With WC, we obtain for molybdenum(001) surface (6.3 Å slab) an E$_{vac}$ − E$_F$ of 3.94 eV. Experimentally, it has a work function of 4.4 eV (single crystal, (001) face).
With RPBE, we obtain for the (100) surface of IrRh5 (C2/m) (13.3 Å film) an E$_{vac}$ − E$_F$ of 4.73 eV.
Calculations on a 2D sheet of MoReS$_4$ (Cm, #8) (2 monolayers) with PBE+D3(BJ) yield an E$_{vac}$ − E$_F$ of 4.39 eV.
Calculations on the (110) surface of H4FeO2Cl2 (C2/m) (17.3 Å film) with GGA-PBE yield an E$_{vac}$ − E$_F$ of 4.20 eV.
With optB88-vdW, we obtain for the (100) surface of Lu2Pd2In (P4/mbm) (3.8 Å film) an E$_{vac}$ − E$_F$ of 3.10 eV.
With GGA-PBEsol, we obtain for the (001) surface of PtGe2 (Pnnm) (7.3 Å film) an E$_{vac}$ − E$_F$ of 4.67 eV.
Calculations on nickel trialuminide(010) surface (C2/m, #12) (8.3 Å slab) with GGA-PBEsol yield an E$_{vac}$ − E$_F$ of 4.35 eV.
Calculations on MnFe$_2$Co$_2$(001) surface (Immm, #71) (6.1 Å slab) with GGA-PBEsol (remark: doubtful) yield an E$_{vac}$ − E$_F$ of 4.42 eV.
Calculations on TiW$_2$(001) surface (C2/m, #12) (9.0 Å slab) with GGA-PBE yield an E$_{vac}$ − E$_F$ of 3.26 eV.
Calculations on Al$_2$MnCu(110) surface (P4/mmm, #123) (4.0 Å slab) with GGA-PBEsol yield an E$_{vac}$ − E$_F$ of 4.58 eV.
With GGA-PBE, we obtain for a (001) film of HfC (about 12 Å thick, with Ti for the outermost Hf) an E$_{vac}$ − E$_F$ of 4.81 eV.
Calculations on the (001) surface plane of ferrite (elemental iron) (8.5 Å slab) with GGA-PBE yield an E$_{vac}$ − E$_F$ of 3.91 eV. As measured, the (001) surface of Fe (Im-3m) has a work function of 4.67 eV ((001) face).
With WC, we obtain for gold(111) surface (21.2 Å slab) an E$_{vac}$ − E$_F$ of 5.30 eV. Experiment gives the (111) surface of Au (Fm-3m) a work function of 5.33 eV (single crystal, (111) face, recommended from several methods).
Calculations on Fe2P-type Pt$_2$Ge(10$\bar{1}$0) surface (17.6 Å slab) with GGA-PBEsol yield an E$_{vac}$ − E$_F$ of 5.17 eV.
Calculations on Si$_3$C(11$\bar{2}$0) surface (R3m, #160) (9.9 Å slab) with r2SCAN meta-GGA yield an E$_{vac}$ − E$_F$ of 4.87 eV.
Calculations on D019 MgCd$_3$(0001) surface (7.6 Å slab) with r2SCAN meta-GGA yield an E$_{vac}$ − E$_F$ of 4.10 eV.
Calculations on the (110) surface of Hf3C2N (I4/mmm) (4.6 Å film) with r2SCAN meta-GGA (remark: doubtful) yield an E$_{vac}$ − E$_F$ of 2.55 eV.
Calculations on molybdenum diphosphide(010) surface (Cmc2$_1$, #36) (16.7 Å slab) with vdW-DF2 yield an E$_{vac}$ − E$_F$ of 4.87 eV.
Calculations on the (100) surface of Ge3C (P-4m2) (16.3 Å film) with GGA-PBEsol yield an E$_{vac}$ − E$_F$ of 4.40 eV.
With GGA-PBE, we obtain for tellurium(001) surface (Pm$\bar{3}$m, #221) (6.4 Å slab) an E$_{vac}$ − E$_F$ of 4.64 eV. In experiments on Te (amorphous), the work function is 4.95 eV.
With DFT-LDA, we obtain for a 2D sheet of NbSn$_2$S$_4$Se$_2$ (Cm, #8) (2 monolayers) (remark: doubtful) an E$_{vac}$ − E$_F$ of 5.82 eV.
Calculations on the (11-20) surface of Cd2NF (R-3m) (5.2 Å film) with AM05 yield an E$_{vac}$ − E$_F$ of 4.26 eV.
Calculations on a slab model of the (11$\bar{2}$0) surface of yttrium diboride (~10 Å thick) with WC yield an E$_{vac}$ − E$_F$ of 3.01 eV.
Calculations on rutile ruthenium oxide(100) surface (11.2 Å slab) with GGA-PBE yield an E$_{vac}$ − E$_F$ of 5.69 eV. Experiment gives RuO2 (P42/mnm) a work function of 5 eV (approximate, electrode).
With optB86b-vdW, we obtain for the (111) surface of L12 TiZn3 (Pm-3m) (11.1 Å film) an E$_{vac}$ − E$_F$ of 4.02 eV.
Calculations on TaWMo(010) surface (Fmm2, #42) (11.5 Å slab) with GGA-PBE yield an E$_{vac}$ − E$_F$ of 4.65 eV.
With GGA-PBEsol, we obtain for barium monosilicide(001) surface (Cmcm, #63) (4.1 Å slab) an E$_{vac}$ − E$_F$ of 2.24 eV.
With GGA-PBE, we obtain for a slab model of the (100) surface of TiGeSb (approximately 7 Å thick, with Lu on the outermost Sb sites) an E$_{vac}$ − E$_F$ of 3.27 eV.
Calculations on GaAl$_2$(001) surface (Immm, #71) (13.0 Å slab) with r2SCAN meta-GGA yield an E$_{vac}$ − E$_F$ of 4.28 eV.
With GGA-PBEsol, we obtain for Nb$_2$CN(100) surface (Imm2, #44) (6.0 Å slab) an E$_{vac}$ − E$_F$ of 4.05 eV.
Calculations on a slab model of the (10$\bar{1}$0) surface of CuNiTe$_2$ (~7 Å thick) with GGA-PBE yield an E$_{vac}$ − E$_F$ of 4.70 eV.
Calculations on a neutral Se antisite on the Sb site (Se$_{\mathrm{Sb}}$) (site 1 of 3) in a sheet of ScSb$_3$Se$_2$Te$_4$ (20-atom host supercell) with GGA-PBE (remark: doubtful) yield an E$_{vac}$ − E$_F$ of 4.93 eV.